* Hg5SeTe4 in Cm, +1% biaxial strain in the (001) plane: GGA-PBEsol a-axis lattice constant 15.27 angstrom, b 4.612 angstrom, lattice parameter c 11.13 angstrom, calculated density 7.857 g/cc, average nearest-neighbor distance ⟨d$_{NN}$⟩ 2.764 angstrom, minimum distance from Hg to its nearest neighbors 2.672 angstrom
* Au$_{3}$In$_{2}$Sn in C2/m, monoclinic: PET-OMat-S (machine-learned potential) bulk elastic modulus 46 GPa
* Hf$_{2}$ZrCr$_{2}$N$_{5}$ in R3m, rhombohedral, under biaxial strain of +1.5% in the (0001) plane: GGA-PBEsol total magnetic moment per atom 0.5 μ_B/atom
* 15R-SiC in R3m: WC hole effective mass m$_{h}$* harmonically averaged over directions 0.624 m_e [observed: SiC (phase not stated): hole mass 1 m_e]
* HfN in P6$_{3}$/mmc, hexagonal, under biaxial strain of -1% in the (0001) plane: GGA-PBE mean atomic volume 12 Å^3/atom [observed: unstrained HfN (Fm-3m): volume 11.53 Å³/atom (diffraction)]
* Hf$_{2}$ZrTi$_{3}$H$_{6}$ in Pm, monoclinic, +2.4% [001] uniaxial strain: GGA-PBE a-axis lattice constant 5.625 angstrom, b 3.102 angstrom, lattice parameter c 7.952 angstrom, calculated density 7.181 g/cc, average nearest-neighbor distance ⟨d$_{NN}$⟩ 1.927 angstrom, minimum distance from H to its nearest neighbors 1.880 angstrom
* NaAgNb$_{2}$O$_{6}$ in R3, rhombohedral: SevenNet-l3i5 (machine-learned potential) elastic modulus C$_{44}$ 18.94 GPa, Voigt-Reuss-Hill Poisson ratio ν$_{VRH}$ 0.395, v$_{L}$ (polycrystal) 5.030 km s⁻¹, transverse wave speed c$_{T}$ in a polycrystalline solid 2.098 km s⁻¹, Debye temperature derived from elastic moduli 302.6 K
* In$_{4}$GaPAs$_{4}$ in I4mm, tetragonal: DFT-LDA heat of formation 0.0 eV per atom
* YAgTi$_{2}$O$_{6}$ in I-42m, tetragonal: GGA-PBE heat of formation -2.7 eV per atom
* HfSi$_{6}$C$_{7}$ in R3m, rhombohedral: GGA-PBEsol calculated electronic band gap 0.9 eV
* ScAl$_{3}$N$_{4}$ in Cm, monoclinic: r²SCAN (remark: doubtful) m$_{e}$* 0.33 m_e
* MgHf$_{2}$O$_{5}$ in Cmcm, orthorhombic: GGA-PBE calculated electronic band gap 4.9 eV
* h-BN, +2% axial strain along [11-20] at fixed cross-section: DFT-LDA (remark: doubtful) hole effective mass m$_{h}$* harmonically averaged over directions 0.991 m_e
* Nb$_{4}$AsP$_{3}$ in Fdd2, orthorhombic: GGA-PBEsol calculated density 7.028 g/cc, average nearest-neighbor distance ⟨d$_{NN}$⟩ 2.525 angstrom, a-axis lattice constant 6.674 angstrom, b 6.726 angstrom, lattice parameter c 22.72 angstrom
* SnPb$_{2}$Si$_{3}$Ge$_{6}$ in P31m, trigonal, under biaxial strain of -0.8% in the (0001) plane: GGA-PBEsol lowest Γ-point phonon frequency excluding acoustic modes (imaginary reported as negative) 36.90 cm^-1
* Ca$_{2}$InTaO$_{6}$ in I4/m, tetragonal, keeping the Sr$_{2}$InTaO$_{6}$ lattice: GGA-PBEsol calculated electronic band gap 3.6 eV
* GaBNP in Amm2, orthorhombic: r2SCAN+rVV10 mean atomic volume 16 Å^3/atom
* Ga$_{4}$SeS$_{3}$ in P3m1, trigonal, under biaxial strain of +1.2% in the (0001) plane: PBE+D3(BJ) strain component in the direction normal to (0001) -0.659 %
* SnSi$_{3}$O$_{8}$ in P2/m, monoclinic: PET-OMAD-S (machine-learned potential) mean atomic volume 9 Å^3/atom
* ZrSnHf$_{2}$Si$_{4}$O$_{16}$ in Immm, orthorhombic, under biaxial strain of -3.6% in the (001) plane: r2SCAN+D3(BJ)-ATM m$_{e}$* 0.72 m_e
* PtSi in Pm-3m, cubic: r²SCAN (remark: doubtful: it includes the strain energy of another functional's geometry) heat of formation -0.1 eV per atom [observed: PtSi (Pnma): formation enthalpy -120 kJ/mol (298.15 K)]
* Ga$_{3}$Al$_{3}$P$_{5}$Sb in P3m1, trigonal: GFN1-xTB (tight binding) G$_{VRH}$ 30.73 GPa, polycrystalline Young's modulus (Hill) 80.35 GPa, elastic modulus C$_{11}$ 111.4 GPa, elastic modulus C$_{12}$ 56.78 GPa, elastic modulus C$_{13}$ 36.15 GPa, elastic modulus C$_{33}$ 144.8 GPa
* Al$_{3}$B$_{5}$As$_{8}$ in Pm, monoclinic, pressurized to 4 GPa: DFT-LDA mean atomic volume 16 Å^3/atom
* MoWCo4 in P-6m2: r²SCAN (remark: doubtful: the average over energy may be far from the value at the Fermi level itself, and can even change the other way) density of states within about 0.4 eV of the Fermi energy 1.414 states/eV per atom
* MoW$_{5}$ in Cmmm, orthorhombic, pressurized to 3 GPa: GGA-PBE density of states within about 0.2 eV of the Fermi energy 0.494 states/eV per atom
* AcI$_{3}$ in P6$_{3}$/m, hexagonal: WC m$_{e}$* 0.74 m_e
* MnAg in Pm-3m, cubic, keeping the CdAg lattice: GGA-PBEsol elastic modulus C$_{12}$ 46.85 GPa, elastic modulus C$_{44}$ 46.43 GPa, max. atomic spin moment m$_{s}$ 4.063 μB, Voigt-Reuss-Hill Poisson ratio ν$_{VRH}$ 0.303
* Si in C2/m, monoclinic, under biaxial strain of +1.6% in the (001) plane: GFN1-xTB (tight binding) mean atomic volume 23 Å^3/atom [observed: unstrained Si (Fd-3m): volume 20.02 Å³/atom (298 K, diffraction)]
* Hf2W3N5 in P-6m2: PET-OMat-S (machine-learned potential) mean atomic volume 11 Å^3/atom
* FeCo$_{2}$Ni$_{4}$Au in Pmm2, orthorhombic, under biaxial strain of +2% in the (100) plane: MACE-MPA-0 (machine-learned potential) mean atomic volume 12 Å^3/atom
* WSSe, two-dimensional crystal: LAK m$_{e}$* 0.32 m_e
* SrZrO$_{3}$ in P4/mbm, tetragonal: rigid-ion Morse (force field) mean atomic volume 14 Å^3/atom [observed: SrZrO3 (Pnma): volume 13.79 Å³/atom (diffraction)]